How well do first-principles methods describe full-Heusler Ni2HfSn (Fm-3m)?

Density. Calculations give 11.59 g/cm³ with DFT-PBEsol, 11.4 g/cm³ with DFT (r2SCAN) and 11.08 g/cm³ with DFT-PBE. Measurements give 11.35 g/cm³ (AlCu2Mn type, powder, X-ray density).

Lattice constant a. Calculations give 6.193 Å with DFT-PBEsol, 6.434 Å with vdW-DF2, 6.203 Å with OFR2, 6.229 Å with PBE0, 6.205 Å with r²SCAN+rVV10, 6.324 Å with revPBE, 6.197 Å with r²SCAN0, 6.227 Å with DFT (r2SCAN), 6.219 Å with PBE+D3, 6.197 Å with r²SCAN+D3, 6.137 Å with DFT (LDA), 6.23 Å with hybrid DFT (HSE06), 6.287 Å with DFT-PBE and 6.271 Å with optB88-vdW. Experiment gives 6.24 Å (diffraction) and 6.237 Å (AlCu2Mn type, powder).